Computed values

[PW91] WMo2Se3Te3, isolated sheet (remark: doubtful): EA = 4.27 eV
[SevenNet-0+D3(BJ) (machine-learned potential)] PtS2 (P-3m1, no. 164), isolated sheet, 1 layer: formation energy = -0.30 eV per atom
[GGA-PBEsol] wurtzite ZnO (P63mc), (10-10) surface, 11.4 Å film: IP = 5.89 eV [lab value: ionisation energy = 7.82 eV ((10-10) face)]
[PET-OMAD-S (machine-learned potential)] Si4Sn3Ge (Pm): formation energy = 0.11 eV per atom
[GGA-PBE] A15 AuZr3, neutral C(i) defect, 32-atom cell: largest displacement of a host atom = 0.400 angstrom
[GGA-PBEsol] YSc3AlN5 (Cm) (remark: doubtful: the gap is so narrow that the bands may be inverted): hole effective mass (harmonic mean over directions) = 0.398 m_0
[rev-vdW-DF2] ordered W0.75Mo0.25SSe (Pmm2, no. 25), Sb(Se) defect (site 1 of 2), 1 in 8: substitutional energy = 2.16 eV
[GGA-PBE] NbGaS2Se2 (Pm, no. 6), isolated sheet, 1 layer (remark: doubtful): IP = 5.42 eV
[GGA-PBEsol] rhombohedral SnCdO3: computed bandgap energy = 1.12 eV [lab value: band gap = 3.07 eV (ilmenite)]
[r2SCAN meta-GGA] L12 Au3Ag (Pm-3m), neutral Au-on-Ag antisite, 32-atom cell: N(E) within ~0.4 eV of EF = 0.272 states/eV per atom
[HSE03] ordered GeS0.25Se0.75, I(S) defect in a sheet, 1 in 4: largest local spin magnetic moment μ_spin = 0.137 μB
[GGA-PBE] Zn2Cu5 (R-3m, no. 166), (11-20) facet, 3.9 Å film: WF = 4.11 eV
[HSE06 hybrid DFT] GeSiN2O (P21, no. 4): computed bandgap energy = 5.24 eV
[optB88-vdW] rock-salt AlAs (Fm-3m, no. 225), (110) facet, 13.0 Å film (remark: doubtful: it includes the strain energy of another functional's geometry): specific surface energy = 0.76 J m⁻²
[r2SCAN meta-GGA] Ni4CoSi10 (Immm, no. 71), neutral V(Si) defect (next to 1 Co and 3 Ni), 30-atom cell, from the pure elements (remark: doubtful: it includes the strain energy of another functional's geometry): formation energy E_f = 1.48 eV
[DFT-LDA] CaCo2As2 (I4/mmm), neutral As-on-Co antisite, 25-atom cell: N(E) within ~0.4 eV of EF = 0.713 states/eV per atom, spin polarisation in the vicinity of the Fermi level = -3.40 %, total magnetization of the cell = 3.639 μB, largest local spin magnetic moment μ_spin = 0.531 μB